When cubic LiTaIrAl (F-43m) is calculated with PET-MAD-S 1.6 (machine-learned potential), the bulk modulus K is 186 GPa.

We ran HSE on cubic CdBi3N (Pm-3m) and found that its density of states N(E) averaged over approximately E_F ± 0.2 eV is 0.538 states/eV per atom.

When tetragonal MgZnO2 (P-4m2) (at 20 GPa) is calculated with GLLB-SC, the theoretical lowest direct bandgap is 4.525 eV. As measured, MgZnO2 (alloy, P63mc) has a band gap of 4.5 eV (film).

We ran B1WC on monoclinic Ca2CuN2 (C2/m) and found that its theoretical lowest direct bandgap is 1.410 eV.